Computed values

Calculations on zinc-blende MgSe in F4̄3m, cubic ((001) biaxial strain, ε = +1.2%) with PET-OMAD-S (machine-learned potential) yield an energy relative to the unstrained structure of 0.610 meV/atom and a mean in-plane normal stress in the tension-positive convention of 0.305 GPa.
Calculations on LaAg₂Zn in R3̄m, rhombohedral with N12 yield an enthalpy of formation of -0.20 eV per atom.
Calculations on Cd₄SnSb in P4/mmm, tetragonal with PBEsol yield a ρ0λ along c of 11.11 10⁻¹⁶ Ω m².
With HSE06, we obtain for Y₆SnGeC₂ in Fm3̄m, cubic an electronic density of states near the Fermi level (within about 0.4 eV) of 0.372 states/eV per atom, a Voigt–Reuss–Hill shear modulus of 69.55 GPa, an aggregate Young's modulus Y (VRH) of 165.1 GPa, an ω_max(Γ) of the simulation cell of 504.7 1/cm, a ΔE_mix vs. Pm3̄m Y₃SnC and Pm3̄m Y₃GeC of 3.627 meV/atom and a Poisson's ratio from the Hill-averaged bulk and shear moduli of 0.187.
Calculations on SiS in Cmc2₁, orthorhombic ((010) biaxial strain, ε∥ = +3%, ε⊥ = 0) with HSE06+D3(BJ) (remark: without LO-TO splitting) yield a highest-frequency Γ mode without LO–TO splitting of 589 1/cm.
With MACE-MPA-0 (machine-learned potential), we obtain for Ga₃AlSbAs₃ in Pmm2, orthorhombic a Voigt–Reuss–Hill shear modulus of 28.83 GPa, an aggregate Young's modulus Y (VRH) of 74.35 GPa, a Poisson's ratio from the Hill-averaged bulk and shear moduli of 0.289, a calculated Vickers hardness (empirical relation) of 4.354 GPa, a polycrystalline longitudinal sound velocity of 4.491 km s⁻¹ and a vt (polycrystal) of 2.445 km s⁻¹.
With r2SCAN, we obtain for HfWB₂ in Amm2, orthorhombic an enthalpy of formation of -0.70 eV per atom.
Calculations on Sr₅SeS₃Te in Cm, monoclinic with PET-MAD-S 1.6 (machine-learned potential) yield a Voigt–Reuss–Hill shear modulus of 30.13 GPa, an aggregate Young's modulus Y (VRH) of 74.29 GPa, an ω_max(Γ) of the simulation cell of 229.4 1/cm, a ΔE_mix vs. I4/m Sr₅Se₄Te and I4/m Sr₅S₄Te of 3.687 meV/atom, a Poisson's ratio from the Hill-averaged bulk and shear moduli of 0.233 and a polycrystalline longitudinal sound velocity of 4.604 km s⁻¹.
With HSE06, we obtain for CuAlBr4 in I-4 a theoretical band gap of 4.18 eV. In experiments on CuAlBr4 (P-42c), the optical gap is 4.39 eV (powder, diffuse reflectance onset).
With MACE-MPA-0 (machine-learned potential), we obtain for MgHg₃Se₃Te in P3m1, trigonal a B0 of 39 GPa.
With PBEsol, we obtain for MgTiIrGa in F4̄3m, cubic (remark: without LO-TO splitting) a highest-frequency Γ mode without LO–TO splitting of 341 1/cm.
Calculations on Rb₂In₂PbSn in P4mm, tetragonal (under +5.4% shear between [001] and [110]) with r2SCAN (remark: without LO-TO splitting) yield a highest-frequency Γ mode without LO–TO splitting of 137 1/cm.
Calculations on InAl3P2As2 in R3m (+2% biaxial strain in the (0001) plane, other dimensions held) with HSE06 yield a theoretical band gap of 2.12 eV.
With r2SCAN, we obtain for SrGeCl₆ in Fm3̄m, cubic a CBM effective mass of 0.51 m_e.
With PBEsol, we obtain for KHg₂AlS₄ in I222, orthorhombic an average high-frequency dielectric constant of 5.659 and a polarization-averaged long-wavelength refractive index of 2.379.
Calculations on SrAl2O4 in P21/m with PBEsol (remark: doubtful) yield a CBM effective mass of 0.43 m_e.
With PBEsol, we obtain for Ca₂Ir₂Ag in Immm, orthorhombic an electronic density of states near the Fermi level (within about 0.4 eV) of 0.557 states/eV per atom and an ω_max(Γ) of the simulation cell of 234.2 1/cm.
With r2SCAN, we obtain for Ca₂ZnN₂ in C2/m, monoclinic (remark: without LO-TO splitting) a highest-frequency Γ mode without LO–TO splitting of 603 1/cm.
With r2SCAN, we obtain for Ba6ZrSe8 in Fm-3m a CBM effective mass of 0.66 m_e.
Calculations on IrNiCuAl in F4̄3m, cubic with SOGGA11 (remark: without LO-TO splitting) yield a highest-frequency Γ mode without LO–TO splitting of 299 1/cm.
Calculations on InScAl3N5 in R3m (-2.4% uniaxial strain along [0001]) with r2SCAN (remark: without LO-TO splitting) yield a highest-frequency Γ mode without LO–TO splitting of 852 1/cm.
With PBEsol, we obtain for V₂Cu₃ in I4/mmm, tetragonal (with the lattice vectors of V₂Co₃) a lowest zone-centre optic mode frequency (negative when imaginary) of 144.3 1/cm.
Calculations on AgB in P3̄m1, trigonal with r2SCAN yield a crystal density of 7.647 g/cc, a mean distance to the closest neighbouring atom of 2.012 Å, a unit-cell edge length a of 2.956 Å, a c lattice constant of 6.810 Å and a mean distance between the silver site and the 4 closest atoms of 2.660 Å.
Calculations on Pb₄S₃Te in R3m, rhombohedral with r2SCAN yield a crystal density of 6.474 g/cc, a mean distance to the closest neighbouring atom of 2.783 Å, a unit-cell edge length a of 5.078 Å, a c lattice constant of 36.27 Å and a mean distance between the lead site and the 4 closest atoms of 2.929 Å.